Calculated properties

Crystal; Space group; System; Theory; Result; measured
cubic HfCo3; Pm-3m; -; r²SCAN; "maximum local magnetic moment 1.21 μ_B; magnetisation μ0M 0.64 T; absolute value of the spin polarization at EF 94 %"; HfCo3 (C15, Fd-3m): saturation moment per atom 0.09 μB
MgCoNi12Si11; Pmm2; -; r²SCAN; "ρ 6.01 g/cm3; cohesive energy 4.91 eV per atom; electronic DOS g(EF) 0.499 per eV per atom"; -
monoclinic Mo13N24; C2/m; -; r2SCAN+rVV10; cell volume per atom 10 Å^3/atom; -
trigonal Ti6Ga2C3Bi2; P-3m1; -; a learned potential, on slabs that it relaxed and DFT didn't; "mean surface energy γ of the equilibrium morphology (slabs relaxed by ML force field, not by DFT) 0.51 J m⁻²; relative area of the predominant {hkl} family on the equilibrium crystal shape (ECS), from MLIP-optimized slabs without DFT reoptimization 79 %; flatness of the Wulff construction from slabs optimized with a machine-learned interatomic potential and not with DFT 6.76; elongation of the Wulff polyhedron based on surface slabs relaxed by a machine-learned force field instead of DFT 1; sphericity Ψ of the Wulff construction from slabs optimized with a machine-learned interatomic potential and not with DFT 0.53"; -
tetragonal BaTeSe2; P-421m; -; r2SCAN+rVV10; formation energy per atom -1.3 eV per atom; -
(001)-oriented tetragonal Ba2Gd5Sb3Te4 surface; I4/mmm; -; r²SCAN; γ_surf 0.3 J m⁻²; -
(001)-oriented tetragonal KAg2SbS4 surface; I-42m; -; r2SCAN+rVV10; γ_surf 0.3 J m⁻²; -
orthorhombic Ti6GaGe5Sb4Te2; Pmm2; -; r²SCAN; "ρ 6.90 g/cm3; ΔE vs. competing phases 42 meV atom⁻¹; cohesive energy 4.11 eV per atom; electronic DOS g(EF) 0.42 per eV per atom"; -
rhombohedral In3AlAs4; R3m; -; HSE06; theoretical E_gap 0.8 eV; -
TaV4W17PbAs; I4mm; -; r²SCAN; formation energy per atom 0.0 eV per atom; -
tetragonal scandium monotelluride (ScTe); P4/nmm; -; r2SCAN+rVV10; cell volume per atom 25 Å^3/atom; ScTe (P63/mmc): volume 24.71 Å³/atom (293 K, diffraction)
W3Al; Pm-3n; (211) surface; the study of adsorption in HSE06 (starting from r2SCAN's structures); E_ads(H) from HSE06 -1.07 eV; -
trigonal SrMg2I6; P-31m; -; r²SCAN; "modulus of rigidity 10 GPa; E 27 GPa"; -
orthorhombic Mn6Fe4Ge5Si; Amm2; double counting: fixed, kelvin: 600; r2SCAN+DMFT at 600 K with a fixed double counting, paramagnetic; "DMFT bandgap Eg in the PM phase 0.0 eV; largest long-lived local moment of the paramagnet along a single axis from dynamical mean-field theory 2.87 μ_B; largest DMFT instantaneous local moment m_inst along the spin quantisation axis 3.20 μ_B"; -
orthorhombic niobium oxytrifluoride (NbOF3); Cmcm; -; HSE06; "theoretical Eg (direct) 4.04 eV; theoretical Eg (with SOC) 4.04 eV"; -
(120)-oriented orthorhombic MgBeSe2 surface; Pna21; -; r²SCAN; γ_surf 0.5 J m⁻²; -
tetragonal Au7Hg; I4/mmm; -; r²SCAN; "modulus of rigidity 14 GPa; E 40 GPa"; -
CuI; Pnma; -; vdW-DF3-opt2; formation energy per atom -0.1 eV per atom; CuI (F-43m): formation enthalpy -67.8 kJ/mol (298.15 K)
triclinic Zn2In2Al3SbN8; P1; -; r2SCAN+rVV10; cell volume per atom 12 Å^3/atom; -
trigonal HfGe3O8; P-3m1; -; PBEsol; magnetization M 0.0 Bohr magnetons per atom; -
Si9O2N6; P21; -; r²SCAN; formation energy per atom -1.3 eV per atom; -
tetragonal BaSr2Ti2O7; I4/mmm; -; HSE06; theoretical E_gap 3.4 eV; -
cubic NaSrTaSiO6; F-43m; -; DD-r2SCANH with spin-orbit coupling; DD-r2SCANH minimum direct gap minus fundamental gap 0.00 eV; -
(10-11)-oriented hexagonal BaBe3O4 surface; P6322; -; r²SCAN; γ_surf 1.2 J m⁻²; -
cubic Lu2Co2O7; Fd-3m; -; r²SCAN; "maximum local magnetic moment 0.93 μ_B; magnetisation μ0M 0.00 T; E(lowest non-FM order) − E(FM) -7 meV per magnetic atom"; -
(211)-oriented cubic ZrV26 surface; Im-3m; -; r²SCAN; γ_surf 2.6 J m⁻²; -
MnTi3O7; P-1; -; r²SCAN; "ρ 4.40 g/cm3; ΔE vs. competing phases 27 meV atom⁻¹; cohesive energy 6.45 eV per atom"; -
orthorhombic RhTaO4; Pbcn; -; HSEsol; magnetization M 0.0 Bohr magnetons per atom; -
trigonal Fe2Ge; P-3m1; -; r²SCAN; "maximum local magnetic moment 2.62 μ_B; magnetisation μ0M 1.42 T; absolute value of the spin polarization at EF 12 %; E(lowest non-FM order) − E(FM) 5 meV per magnetic atom"; -
Y2NiSb2; I-42d; (001) surface, no spin; r2SCAN+rVV10; γ_surf 1.1 J m⁻²; -
(10-10)-oriented hexagonal Ti6ZnAl surface; P-6m2; -; r²SCAN; γ_surf 1.9 J m⁻²; -
monoclinic Mg3Ta4O12F2; C2/c; -; r²SCAN; magnetization M 0.0 Bohr magnetons per atom; -